According to r2SCAN meta-GGA, phosphorus at the germanium position (PGe) (site 3 of 5) in Ge₅Si₂C (Pm) (site fraction 1/20) has a lattice parameter a of 6.500 Å, a unit-cell parameter b of 3.825 Å, a lattice parameter c of 6.528 Å, a doped-site bond distance d_avg, averaged over the 4 nearest neighbours of 2.187 Å and a volume change per atom of -0.282 %.
According to DFT (PBEsol), GaAlPAs (Cm) has a lattice parameter a of 6.809 Å, a unit-cell parameter b of 3.932 Å, a lattice parameter c of 6.815 Å, a calculated density of 3.911 g/cm^3, an average nearest-neighbour interatomic distance of 2.388 Å and an average nearest-neighbor distance around P (CN = 4) of 2.385 Å.
According to HSE06 hybrid DFT, BaTiF₆ (R-3m) has a lattice parameter a of 7.452 Å, a lattice parameter c of 7.285 Å, a calculated density of 4.254 g/cm^3, an average nearest-neighbour interatomic distance of 1.984 Å and a shortest interatomic contact of 1.865 Å. In the lab, it shows a = 7.368, c = 7.252 Å (BaSiF6 type).
According to r2SCAN meta-GGA, PtAuAg₂ (Pmm2) has a lattice parameter a of 2.835 Å, a unit-cell parameter b of 4.084 Å and a lattice parameter c of 5.769 Å.
At the r2SCAN meta-GGA level, selenium at the tellurium position (SeTe) in BeCu₂SiTe₄ (I-42m) (site fraction 1/16) shows a lattice parameter a of 5.787 Å, a lattice parameter c of 11.83 Å, a doped-site bond distance d_avg, averaged over the 4 nearest neighbours of 2.390 Å and a volume change per atom of -1.387 %.
According to r2SCAN meta-GGA, sulfur at the oxygen position (SO) in Cu₂CdO₄ (I4₁/a) (site fraction 1/16) has a lattice parameter a of 5.733 Å, a lattice parameter c of 9.477 Å, a doped-site bond distance d_avg, averaged over the 2 nearest neighbours of 2.116 Å and a volume change per atom of 4.342 %.
At the r2SCAN meta-GGA level, MgHg₂ZnTe₄ (R3m) shows a lattice parameter a of 4.553 Å and a lattice parameter c of 44.54 Å.
At the DFT (PBEsol) level, La2FeGa10 (Fmmm) (remark: not the ground state) shows a lattice parameter a of 6.004 Å, a unit-cell parameter b of 6.049 Å and a lattice parameter c of 26.62 Å.
According to r2SCAN meta-GGA, BeNi₂Si (P4/mmm) has a lattice parameter a of 2.750 Å and a lattice parameter c of 5.192 Å.
At the r2SCAN meta-GGA level, bromine at the fluorine position (BrF) (site 1 of 2) in AgBF₄ (Cmcm) (site fraction 1/24) shows a lattice parameter a of 6.993 Å, a unit-cell parameter b of 6.504 Å, a lattice parameter c of 7.268 Å, an average nearest-neighbor distance at the doped site of 2.094 Å and a volume change per atom of 3.858 %.
At the r2SCAN meta-GGA level, fluorine at the nitrogen position (FN) (site 6 of 6) in Hf₄Zr₃CN₆ (Cm) (site fraction 1/18) shows a lattice parameter a of 5.612 Å, a unit-cell parameter b of 3.241 Å, a lattice parameter c of 18.64 Å, a doped-site bond distance d_avg, averaged over the 6 nearest neighbours of 2.487 Å and a volume change per atom of 0.924 %.
According to DFT (PBEsol), Ga substituting for Pt (site 1 of 2) in a sheet of HfTiPt2Se8 (1 in 4) has a lattice parameter a of 6.151 Å, a unit-cell parameter b of 7.061 Å, a vertical distance between the top and bottom atoms of 3.319 Å, a doped-site bond distance d_avg, averaged over the 6 nearest neighbours of 2.598 Å and a change in the in-plane area per atom of 0.079 %.
At the HSE06 hybrid DFT level, vanadium at the titanium position in tetragonal PbTiO₃ (25% V substitution) shows a lattice parameter a of 3.796 Å, a lattice parameter c of 4.750 Å, a doped-site bond distance d_avg, averaged over the 5 nearest neighbours of 1.903 Å and a volume change per atom of 0.839 %.
According to r2SCAN meta-GGA, Hf₄Zr₂TiN₇ (R3m) has a lattice parameter a of 3.185 Å and a lattice parameter c of 54.76 Å.
At the r2SCAN meta-GGA level, hafnium at the scandium position (HfSc) in Sc₂Pt₅Ge (Pbam) (site fraction 1/8) shows a lattice parameter a of 5.659 Å, a unit-cell parameter b of 11.36 Å, a lattice parameter c of 3.992 Å, a doped-site bond distance d_avg, averaged over the 12 nearest neighbours of 2.838 Å and a volume change per atom of 0.454 %.
At the r2SCAN meta-GGA level, lead at the aluminum position (PbAl) (site 4 of 4) in Al₃P₂As (P-4m2) (site fraction 1/24) shows a lattice parameter a of 3.941 Å, a lattice parameter c of 16.73 Å, a doped-site bond distance d_avg, averaged over the 4 nearest neighbours of 2.727 Å and a volume change per atom of 1.652 %.
According to DFT (PBEsol), In substituting for Ir in IrCo2Al3 (P4/mmm) (1 in 4) has a lattice parameter a of 2.900 Å, a lattice parameter c of 8.834 Å, a doped-site bond distance d_avg, averaged over the 14 nearest neighbours of 2.803 Å and a volume change per atom of 3.138 %.
According to r2SCAN meta-GGA, a 2D form of Zr₆PS₉Te₂ (short dopant–dopant distance) has a lattice parameter a of 12.85 Å, a unit-cell parameter b of 22.52 Å, a vertical distance between the top and bottom atoms of 3.736 Å and a closest separation of the P atom pair of 2.232 Å.
At the r2SCAN meta-GGA level, CaYCu₂Ge₂ (P-3m1) shows a lattice parameter a of 4.151 Å and a lattice parameter c of 7.990 Å.
At the r2SCAN meta-GGA level, Y₂Co₄GaGe₃ (C222) shows a lattice parameter a of 5.629 Å, a unit-cell parameter b of 5.638 Å and a lattice parameter c of 9.755 Å.
At the r2SCAN meta-GGA level, karrooite (MgTi₂O₅) (Cmcm) shows a lattice parameter a of 3.738 Å, a unit-cell parameter b of 9.728 Å, a lattice parameter c of 10.00 Å, a calculated density of 3.652 g/cm^3, an average nearest-neighbour interatomic distance of 1.891 Å and an average nearest-neighbor distance around Ti (CN = 6) of 1.978 Å. In experiments on it, a = 3.745, b = 9.728, c = 9.99 Å (diffraction, on the paper's own axes) and the density is 3.66 g/cm³.
According to r2SCAN meta-GGA, Ca₄Mg (Cc) has a lattice parameter a of 10.11 Å, a unit-cell parameter b of 10.11 Å and a lattice parameter c of 7.789 Å.
At the HSE06 hybrid DFT level, beryllium at the magnesium position (BeMg) in MgHg₂Zn₂Se₅ (I-4m2) (site fraction 1/5) shows a lattice parameter a of 4.171 Å, a lattice parameter c of 29.57 Å, a doped-site bond distance d_avg, averaged over the 4 nearest neighbours of 2.266 Å and a volume change per atom of -1.751 %.
At the HSE06 hybrid DFT level, Ru substituting for Sn in rutile SnO2 (P42/mnm) (1 in 8) shows a lattice parameter a of 4.720 Å, a lattice parameter c of 3.185 Å, a doped-site bond distance d_avg, averaged over the 6 nearest neighbours of 1.997 Å and a volume change per atom of -1.579 %.